First-principles data

Task: estimate the transition-state theory on optB88-vdW//r2SCAN+rVV10 result for (ethylcyclopentadienyl)(pyrrolyl)ruthenium adsorbed on amorphous HfO2 with 6.7 OH per nm² (1.19 nm² cell) (remark: not checked against measurements; one patch of a glass that a learned potential made).
Answer: Arrhenius Ea for molecular desorption at 250 °C 1.84 eV, log10(k_des/s⁻¹) for molecular desorption at 150 °C -3.3, log10(k_des/s⁻¹) for molecular desorption at 250 °C 0.9, log10(k_des/s⁻¹) for molecular desorption at 350 °C 3.8 and log10(k_des/s⁻¹) for molecular desorption at 450 °C 5.8

Task: estimate the optB88-vdW//rev-vdW-DF2 result for the reaction Ru(acac)3* → Ru(CH3C(O)CHC(CH2)O)(acac)2* + H* on Ru(0001) precovered with 3.8 NH per nm² (1.59 nm² cell, acac: acetylacetonate) (remark: the same calculation in rev-vdW-DF2 missed its lab check on clean surfaces' barriers).
Answer: activation energy from the adsorbed reactant 0.25 eV and change in transition-state energy from the clean surface, with both energies relative to the gas 0.90 eV

Task: estimate the ωB97M-V//r2SCAN+rVV10 result for the reaction O-H* + HfCl4 → O-HfCl3* + HCl at a full inhibitor layer of 2,2,6,6-tetramethyl-3,5-heptanedione (enol) (bound by Hthd + OH* → C11H19O2* + H2O; 1.4 per nm²) on amorphous SiO2 with 4.1×10¹⁴ OH/cm² (surface cell area 1.45 nm²) (remark: not checked against measurements; a higher saddle may lie on the way; an unconfirmed saddle; one patch of a glass that a learned potential made; the reference layer relaxed to a lower form; the slab has a lower form).
Answer: apparent barrier (transition state vs. separated reactants) -0.57 eV, barrier height measured from the adsorbed state 0.55 eV and ΔE‡ shift of the TS level by the inhibitor (inhibited − uninhibited, best site on each) 0.14 eV

Q: What does HSE06 give for the Σ3 (22-1)/(001)[1-10] asymmetric tilt grain boundary in diamond-cubic C (remark: from thin grains and few k-points, so it can be tenths of an eV off; the two grains' band edges are offset, which narrows the gap; a lower structure may exist)?
A: The calculated band gap Eg is 2.52 eV, the E_HOMO − E_VBM,bulk is -0.01 eV and the lowest empty level relative to the bulk CBM is -2.73 eV.

Task: estimate the scalar-relativistic CCSD(T) result for the Mo + Pb system (two neutral atoms in free space) (lowest electronic state found, relative to the separated-atom limit) (remark: not checked against measurements).
Answer: two-body interaction energy at 0.5 Å separation 3938.0 eV, two-body interaction energy at 0.6 Å separation 2179.3 eV, two-body interaction energy at 0.7 Å separation 1274.1 eV, two-body interaction energy at 0.8 Å separation 758.3 eV, two-body interaction energy at 0.9 Å separation 463.6 eV and two-body interaction energy at 1 Å separation 293.4 eV

Q: What does r2SCAN+rVV10 give for a surface Mo atom (bonded to 10 Mo, and to O of the adsorbate; 0.1 Å above the adsorbate-free surface's top heavy atom; one of 3 alike) beside intact adsorbed Si(OEt)4 on adsorbate-free Mo(110) (surface coverage 0.89 nm⁻²) (remark: partly dissociated, with a bond stretched by over 18%)?
A: The d_min(Mo–Mo) is 2.67 angstrom, the d_max(Mo–Mo) is 3.19 angstrom and the molybdenum–oxygen bond distance to the adsorbate is 2.21 angstrom.

Task: estimate the r2SCAN-D4/SMD//B3LYP-D4 result for the wet-etch step in which HCl in water breaks the Y-O bond of the Y2O3 cluster model YF2(H2O)-OY(OH)2(H2O) (3 additional explicit water molecules, 1 M preassociated etchant, incoming ligand binds to the metal first) (remark: this method missed its lab check; includes the metal's uptake of water; the metal may hold too few waters; forms with a further bridge, which can be much lower, were left out).
Answer: ΔG(separated reactants → reactant complex) at 25 °C -129.3 kJ/mol, Gibbs free energy of the first transition state (Y-Cl bond formation) relative to the separated reactants at 25 °C -109.8 kJ/mol, Gibbs free energy change from the separated reactants to the bond-intact intermediate bearing a new non-water ligand on the metal center at 25 °C -117.6 kJ/mol and G(product complex) − G(separated reactants) at 25 °C -91.4 kJ/mol

Task: estimate the r2SCAN result for orthorhombic BaGe in Cmcm (lattice parameters ordered b > a > c).
Answer: a 5.081 angstrom, b 12.066 angstrom and unit cell dimension c 4.320 angstrom
Experiment gives it a = 5.057, b = 11.942, c = 4.299 Å (on the paper's own axes).

Task: estimate the optB88-vdW//rev-vdW-DF2 result for the surface reaction COH_ads → OH_ads + C_ads at the Al/Rh-terminated (110) surface of RhAl (remark: not checked against measurements).
Answer: reaction energy with each species adsorbed separately 0.11 eV

Task: estimate the ωB97M-V/SMD//B3LYP-D4 result for Si–N bond cleavage by aqueous NH2O⁻ in the silicon nitride cluster model SiF3-N(SiH3)2 (plus 3 explicit H2O, etchant conc. 1 M, proceeding associatively) (remark: this method missed its lab check).
Answer: electronic energy of the reactant complex relative to the isolated reactants 241.9 kJ/mol, first-intermediate (adduct) electronic energy relative to the free reactants -92.8 kJ/mol, electronic energy of the second transition state relative to the separated reactants (Si-O forms and H transfer) -82.3 kJ/mol, ΔEel(separated reactants → adduct IM2) -158.3 kJ/mol, ΔE(TS3, Si–N cleavage) relative to isolated reactants -135.7 kJ/mol and electronic energy of the third intermediate (an adduct) with respect to the isolated reactants -167.2 kJ/mol

Q: What does ωB97M-V//r2SCAN+rVV10 with a CCSD(T) cluster correction give for the reaction H2(g) + F* → H* + HF(g) (exchange with a surface group; the two bonds swap partners) at a surface Si atom on Si(001) surface with a 2×1 surface unit cell and F termination (2.36 nm² supercell) (remark: not checked against measurements)?
A: The precursor-state adsorption energy before reaction (negative = bound) is -0.08 eV, the reaction energy from separated reactants to separated products is 0.81 eV, the ΔE_rxn from the separated reactants to the adsorbed products, prior to desorption is 0.44 eV and the energy cost of desorbing the gaseous product from the surface is 0.37 eV.

Task: estimate the harmonic transition-state theory on r2SCAN+rVV10//rev-vdW-DF2 result for HCOOH* → HCOO* + H* on Rh(111) (remark: the same calculation in rev-vdW-DF2 missed its lab check on barriers; the slab's lower magnetic state isn't used).
Answer: log10(kf/s⁻¹) at 200 °C 10.6, log10(kf/s⁻¹) at 300 °C 11.0, log10(kf/s⁻¹) at 400 °C 11.3, log10 of the reverse rate constant in s⁻¹ at 300 °C, per site at unit coverages 4.0 and log10 of the reactive uptake coefficient per gas-surface collision at T = 300 °C 0.0

Q: What does rev-vdW-DF2 give for the reaction AlH3* + CuI* → AlH3I* + Cu* on Al-terminated θ-CuAl2(001) (remark: this method missed its lab check)?
A: The activation energy Ea (reference: reactants adsorbed separately) is 0.59 eV.

Q: What does RPA@PBEsol//r2SCAN+rVV10 give for ZrCl4 on fluorinated α-Al2O3(0001) with 15.3 bridging F/nm² (molecular adsorption, coverage 0.73 nm⁻²) (remark: not checked against measurements)?
A: The energy of adsorption, negative when adsorption is favorable is -0.25 eV.

Task: estimate the PBE0-D3(BJ)/SMD//B3LYP-D4 result for the reaction of the OH⁻ anion with Si(NH2)3–N(CH3)SiH3 (model compound for SiCN) that cleaves the Si–N linkage in water (plus 3 explicit H2O, etchant conc. 1 M, proceeding associatively) (remark: this method missed its lab check).
Answer: ΔG(separated reactants → reactant complex) at 25 °C 26.7 kJ/mol, Gibbs free energy of the first transition state (Si-O bond formation) relative to the separated reactants at 25 °C 67.7 kJ/mol, ΔG(INT1, adduct) at 25 °C relative to separated reactants 44.9 kJ/mol, G_rel of the 2nd TS (H transfer, 25 °C, reference: reactants at infinite separation) 46.6 kJ/mol, free energy of intermediate 2 (an adduct) with respect to the isolated reactants at 25 °C 13.5 kJ/mol and relative Gibbs energy of intermediate 3 (adduct, 25 °C, separated reactants = 0) 62.9 kJ/mol

Q: What does PBEsol + Boltzmann transport with a constant relaxation time give for hexagonal TiS in P-6m2 (r2SCAN-relaxed structure) (remark: the same calculation in r2SCAN missed its lab check on Hall coefficients for a constant mean free path; a component's sign depends on the scattering that is assumed)?
A: The ordinary RH at 295 K (H ∥ a, low-field limit, negative if electron-like) is 127 ×10⁻¹⁰ m³/C, the initial slope dρ_H/dB of the ordinary Hall resistivity at 295 K for B ∥ c (negative if electron-like) is 64.6 ×10⁻¹⁰ m³/C and the low-field ordinary Hall constant at 295 K, averaged over field directions (positive if hole-like) is 106 ×10⁻¹⁰ m³/C.

Task: estimate the r2SCAN+rVV10 result for hexagonal wurtzite Al0.67Sc0.33N with a cation-site Mg fraction of 8.33% and an anion-site O fraction of 8.33% (stress-free, Al28Sc16Mg4N44O4 SQS supercell, one configuration).
Answer: volume per cation site 23.20 Å^3, c/a ratio 1.502 and u_avg (wurtzite internal parameter) 0.4028

Task: estimate the r2SCAN+rVV10 result for a freestanding (011)-oriented Hf0.5Zr0.5O2 thin film 8 cation layers thick, cut from the ferroelectric orthorhombic Pca2_1 phase (P ∥ c, alternating Hf/Zr planes, 3 H2O(ads)/37 Å² on each face) (remark: not checked against measurements).
Answer: bulk-referenced out-of-plane strain between cation planes 1 and 2 (labeled from the face with positive bound polarization charge) -8.0 %, bulk-referenced out-of-plane strain between cation planes 2 and 3 (labeled from the face with positive bound polarization charge) 3.2 %, bulk-referenced out-of-plane strain between cation planes 3 and 4 (labeled from the face with positive bound polarization charge) 0.5 %, bulk-referenced out-of-plane strain between cation planes 4 and 5 (labeled from the face with positive bound polarization charge) 1.5 %, bulk-referenced out-of-plane strain between cation planes 5 and 6 (labeled from the face with positive bound polarization charge) 0.1 % and bulk-referenced out-of-plane strain between cation planes 6 and 7 (labeled from the face with positive bound polarization charge) -1.1 %

Q: What does r2SCAN give for hydrogen interstitial (H_i) in amorphous In-W oxide with In:W = 5:1 (charge state -1, H bonded to W (1.69 Å) and In (2.28 Å), closest O 2.06 Å away from H) (remark: a learned potential made the glass; this method's wavenumbers just missed their lab check)?
A: The highest harmonic vibrational frequency of H is 2005 cm^-1 and the Bader net charge on hydrogen is -0.30 e.

Q: What does DD-RSH-CAM give for Fe_Ga in CuAu-I Ga0.5Al0.5As (chemically ordered alloy)?
A: The nearest-neighbor Fe-As distance (charge state 0) is 2.47 angstrom, the off-center distance of the Fe dopant, charge state 0 is 0.01 angstrom, the nearest-neighbor Fe-As distance (charge state -1) is 2.50 angstrom and the off-center distance of the Fe dopant, charge state -1 is 0.01 angstrom.

Task: estimate the HSE06 result for F on O's site in amorphous In-Ga-Zn oxide (In:Ga:Zn = 3:2:1) (at an O site originally bonded to Ga at 1.86 Å, Ga at 1.95 Å, In at 2.15 Å) (remark: a learned potential made the glass; not checked against measurements; one site in one model; includes a lasting rearrangement of the glass).
Answer: transition level ε(-/+) measured down from the CBM -0.94 eV

Q: What does LAK on r2SCAN geometries give for an In atom (bonded to 5 O at 2.13 to 2.34 Å) in amorphous oxide of In and Ga in the atomic ratio 1:1 (defect-free, melt-quenched sample 3) (remark: such values missed their lab check, which had only other elements; a learned potential made the glass)?
A: The C_Q (e²qQ/h) of ¹¹⁵In is 282 MHz.

Task: estimate the LAK on r2SCAN geometries result for an O atom (neighbours Ga at 1.87 Å (which has 4 O), Ga at 1.92 Å (4 O), Zn at 2.01 Å (4 O); 2.68 Å from the defect) at an O vacancy (charge +1; the missing O was bonded to 1 In, 1 Ga and 2 Zn; nearest metals Ga at 1.8 Å, Zn at 2.2 Å, In at 2.5 Å, Zn at 2.6 Å and Zn at 3.2 Å) in amorphous phase of In-Ga-Zn-O with 1:1:4 cation stoichiometry (remark: a learned potential made the glass; this form is never the stable one in HSE06).
Answer: s contribution to the local spin moment in the PAW sphere 0.013 electrons and p component of the local spin magnetization in the PAW sphere 0.067 electrons

Q: What does transition-state theory on r2SCAN+rVV10 give for a lone iridium adatom at a B step on Ir(111) whose edge has tin in every second site (remark: this method missed its lab check on barriers; the search for paths was incomplete; the adatom is metastable, as it's lower once it enters or rearranges the surface; a saddle lies slightly off the traced path; the added element's arrangement is assumed)?
A: The jump rate per path parallel to the step at its foot, 25 °C is 0.00039 s⁻¹, the jump rate per path parallel to the step at its foot, 100 °C is 0.57 s⁻¹, the jump rate per path parallel to the step at its foot, 250 °C is 2300 s⁻¹ and the jump rate per path parallel to the step at its foot, 400 °C is 230000 s⁻¹.